Simulation summary

According to PBEsol+D3(BJ)-ATM, orthorhombic CBrN (#59) has a volume of 21.0 A^3/atom.

As measured, Nb5Si3 (I4/mcm) at ambient pressure has a volume of 16.03 Å³/atom (diffraction). At the HSE06 level, tetragonal pentaniobium trisilicide (Nb$_5$Si$_3$) (#140) (external pressure of 8 GPa) shows a volume of 15.4 A^3/atom.

As measured, TiOBr (Pmmn) has a volume of 18.77 Å³/atom (diffraction). According to r2SCAN+rVV10, orthorhombic titanium oxybromide (TiOBr) (#59) has a volume of 17.9 A^3/atom.

According to PET-OMAD-S (machine-learned potential), rhombohedral RuCu$_5$Al (#160) has a volume of 12.2 A^3/atom.

At the PET-OMat-S (machine-learned potential) level, cubic NbGa$_{12}$ (#204) shows a volume of 18.0 A^3/atom.

According to PBEsol, trigonal diiron silicide (Fe$_2$Si) (#164) ((0001)-plane biaxial strain: +1%) has a volume of 10.6 A^3/atom.

According to r2SCAN, trigonal HgSiSe (#156) (external pressure of 3 GPa) has a volume of 21.5 A^3/atom.

At the MACE-MPA-0 (machine-learned potential) level, orthorhombic NbVZr$_2$Ti$_4$As$_4$ (#38) shows a volume of 16.6 A^3/atom.

Measurements on unstrained GeBi2Te4 (R-3m) find a volume of 29.61 Å³/atom (diffraction). According to r2SCAN+rVV10, rhombohedral GeBi$_2$Te$_4$ (#166) ([11$\bar{2}$0] axis strained uniaxially by -1.2%) has a volume of 32.4 A^3/atom.

At the MACE-MPA-0 (machine-learned potential) level, monoclinic CdZrSi$_2$O$_7$ (#5) shows a volume of 12.8 A^3/atom.

According to PBEsol, cubic triiron aluminide (Fe$_3$Al) (#225) ((111)-plane biaxial strain: +2%) has a volume of 11.7 A^3/atom.

According to TPSS, Ru2PtAl3 (P4/mmm) has a volume of 13.7 A^3/atom.

According to r2SCAN+rVV10, orthorhombic PtAu$_4$ (#71) has a volume of 16.8 A^3/atom.

When unstrained RhSn2 (I4/mcm) is measured, the volume is 19.25 Å³/atom (diffraction). According to PBEsol, tetragonal RhSn$_2$ (#140) ((110)-plane biaxial strain: +1%) has a volume of 19.6 A^3/atom.

At the HSE06+D3 level, SnClI3 (P63mc) shows a volume of 49.7 A^3/atom.

According to PBEsol, PdCo4 (C2/m) has a volume of 11.3 A^3/atom.

According to WC, cubic YAgCuPb (#216) has a volume of 20.2 A^3/atom.

At the HSE06 level, La2Ga2In2O (I4/mmm) shows a volume of 24.6 A^3/atom.

At the MACE-MPA-0 (machine-learned potential) level, cubic La$_3$CdO (#221) shows a volume of 25.8 A^3/atom.

Experimentally, GaCuS2 (I-42d) has a volume of 18.72 Å³/atom (diffraction). According to r2SCAN, rhombohedral GaCuS$_2$ (#166) has a volume of 19.2 A^3/atom.

According to MACE-MPA-0 (machine-learned potential), orthorhombic Na$_4$C$_4$P$_3$N (#42) (C2 ordered phase) (remark: doubtful: it relaxed to a cell whose proportions differ from the given one's by over 8%) has a volume of 21.6 A^3/atom.

In the lab, unstrained Rh (Fm-3m) shows a volume of 13.75 Å³/atom (diffraction). According to HISS, face-centered cubic rhodium ((110)-plane biaxial strain: -2%) has a volume of 13.1 A^3/atom.

At the MS0 level, GaAlBAs3 (Cm) shows a volume of 19.6 A^3/atom.

At the PET-OMAD-S (machine-learned potential) level, monoclinic GeSi$_{13}$ (#8) ([010] axis strained uniaxially by +1.6%) shows a volume of 20.3 A^3/atom.

At the PBEsol level, cubic Y$_3$ScGa$_4$ (#229) shows a volume of 21.0 A^3/atom.

At the r2SCAN level, monoclinic Al$_2$W$_2$O$_7$ (#12) (remark: doubtful) shows a volume of 11.1 A^3/atom.

According to r2SCAN, Mo2ZnN (P63/mmc) has a volume of 12.5 A^3/atom.

At the r2SCAN+D3(BJ) level, N (C2/c) (at 6 GPa) shows a volume of 13.2 A^3/atom.

Experiment gives P (Cmce) at ambient pressure a volume of 19.03 Å³/atom (293 K, diffraction). According to rVV10, simple cubic phosphorus (external pressure of 2.5 GPa) has a volume of 14.9 A^3/atom.

At the r2SCAN level, monoclinic W$_4$BC (#13) shows a volume of 12.8 A^3/atom.

At the PBEsol level, tetragonal YAg$_5$Al$_2$ (#139) shows a volume of 17.7 A^3/atom.

According to MS2, B2 IrAl (Pm-3m) (+1.5% uniaxial strain along [001]) has a volume of 13.4 A^3/atom.